First-principles data

MnNbPt2 (P4/mmm, #123) by r²SCAN -> volume 15.2 Å³/atom
Al2Ir2Y (P4/nmm, #129) by r²SCAN -> volume 17.8 Å³/atom
Ag3Cl2F6Pu (P-1, #2) by r²SCAN -> volume 18.4 Å³/atom
Ac2CeRb3Te6 (C2/m, #12) by r2SCAN+rVV10 -> volume 41.9 Å³/atom
CuRh2Sb (Fm-3m, #225) by r²SCAN -> volume 14.6 Å³/atom
C16H12Br2CuN8 (P-1, #2) by r2SCAN+rVV10 -> volume 11.2 Å³/atom; vs experimental value: volume 11.72 Å³/atom (293 K, diffraction)
Hf2ZrNiPd3As4 (Pm) by r²SCAN -> volume 17.4 Å³/atom
Ba3Pt (Cmmm) by r2SCAN+rVV10 -> volume 50.1 Å³/atom
PdSBrCl (P-1) by r2SCAN+rVV10 -> volume 23.5 Å³/atom
Mg2Ag3Sn (P2/m) by r²SCAN -> volume 19.1 Å³/atom
AgTaTe4 (P-1, #2) by r2SCAN+rVV10 -> volume 26.5 Å³/atom
LaLiPdSn (F-43m, #216) by r²SCAN -> volume 21.1 Å³/atom
As2Ba2Sb (P4/mbm, #127) by r2SCAN+rVV10 -> volume 30.7 Å³/atom
FrVOF3 (Pbam) by r2SCAN+U -> volume 17.9 Å³/atom
Ca2Au9Zn3 (C222) by r²SCAN -> volume 18.6 Å³/atom
Er5Mg24 (I-43m, #217) by r²SCAN -> volume 24.1 Å³/atom
U2OsAl3 (P63/mmc) by r²SCAN -> volume 18.8 Å³/atom
Al5Ir2Sr (Immm, #71) by r²SCAN -> volume 19.0 Å³/atom
Ag2F9FeK3 (C2/m, #12) by r2SCAN+U -> volume 15.5 Å³/atom
LaMnSi2 (P2_1/m, #11) by r²SCAN -> volume 19.5 Å³/atom; vs experimental value: LaMnSi2 (Cmcm): volume 18.86 Å³/atom (293 K, diffraction)
MgPd12Ti6 (R-3, #148) by r²SCAN -> volume 15.3 Å³/atom
MgRuCuZn (Pmmm) by r²SCAN -> volume 13.7 Å³/atom
cotunnite-type BaBrCl by r2SCAN+rVV10 -> volume 32.3 Å³/atom
Ca6InNi2 (Immm, #71) by r²SCAN -> volume 28.6 Å³/atom